Calculated properties

* HAlSeO5 (space group C2/c): r²SCAN bulk modulus B_0 84 GPa
* Fe3Al2Ge (space group P63/mmc): PBEsol bulk modulus B_0 179 GPa
* Ba3Zn2NiO6 (space group C2): HSE06 bulk modulus B_0 91 GPa
* Fe5Pt2PdNi2 (space group P4mm): PET-OMat-S (machine-learned potential) bulk modulus B_0 173 GPa
* TiNbPdZn (space group P4mm): PBEsol bulk modulus B_0 160 GPa
* Cd4Zn4Se7Te (space group P3m1): PET-OMat-S (machine-learned potential) bulk modulus B_0 46 GPa
* Ti2In3 (space group P4/m): PET-OMat-S (machine-learned potential) bulk modulus B_0 84 GPa
* Li2Ba2SbBi (space group P-6m2): PBEsol bulk modulus B_0 31 GPa
* Sc2Pt4AlSi (space group Amm2): PBEsol bulk modulus B_0 179 GPa
* Ge5Sb3 (space group Pm-3m): HSE06 bulk modulus B_0 69 GPa
* Mg2InCuAl3Ge2 (space group Amm2): PET-OMat-S (machine-learned potential) bulk modulus B_0 62 GPa
* AgFeI4 (space group I-4): PET-OMat-S (machine-learned potential) (remark: not the ground state) bulk modulus B_0 4 GPa
* V4Mo5 (space group I4/mmm): PBEsol bulk modulus B_0 246 GPa
* gadolinium scandate (space group P2_1/m): rigid-ion Morse (force field) bulk modulus B_0 84 GPa
* Co4Ga3Ge (space group P4/mmm): r²SCAN (remark: doubtful) bulk modulus B_0 182 GPa
* Mn2Co3CuNi2 (space group Fmmm): PET-OMat-S (machine-learned potential) bulk modulus B_0 143 GPa
* MgYPd4Sn2 (space group R-3m): PBEsol bulk modulus B_0 121 GPa
* Bi2SeO6 (space group Ccce): SevenNet-0 (machine-learned potential) bulk modulus B_0 100 GPa
* Ga2BAs2Sb (space group Imm2): PBEsol bulk modulus B_0 78 GPa
* Sr2PtI (space group P2_1/m): MACE-MPA-0 (machine-learned potential) bulk modulus B_0 27 GPa
* CoAlGe (space group P4/nmm): PBEsol bulk modulus B_0 135 GPa
* YTi3O6 (space group R3): PBEsol bulk modulus B_0 199 GPa
* magnesium tungsten oxide (space group C2/c): PET-OMat-S+D3(BJ) (machine-learned potential) bulk modulus B_0 56 GPa; vs lab value: MgWO4 (P2/c): bulk modulus 144 GPa (single crystal, high-pressure single-crystal diffraction of Macavei and Schulz)
* CaSb2F12 (space group C2): rVV10 bulk modulus B_0 17 GPa
* IrRh4Cu2 (space group Imm2): PET-OMAD-S (machine-learned potential) bulk modulus B_0 260 GPa
* RhCo5Ir3 (space group Imm2): MACE-MPA-0 (machine-learned potential) bulk modulus B_0 248 GPa
* YSc4N5 (space group C2/m): PBEsol bulk modulus B_0 202 GPa
* Fe3Co3Ni4 (space group P3m1): SevenNet-0 (machine-learned potential) bulk modulus B_0 140 GPa
* CaLa2Pt2 (space group P4/mbm): MACE-MPA-0 (machine-learned potential) bulk modulus B_0 63 GPa
* MoNi5 (space group P-62m): PET-OMat-S (machine-learned potential) bulk modulus B_0 216 GPa
* Sr2Ni4Mg3Zn3 (space group Cmmm): PBEsol bulk modulus B_0 69 GPa
* Ba5Sb2O2 (space group C2/m): MACE-MPA-0 (machine-learned potential) bulk modulus B_0 27 GPa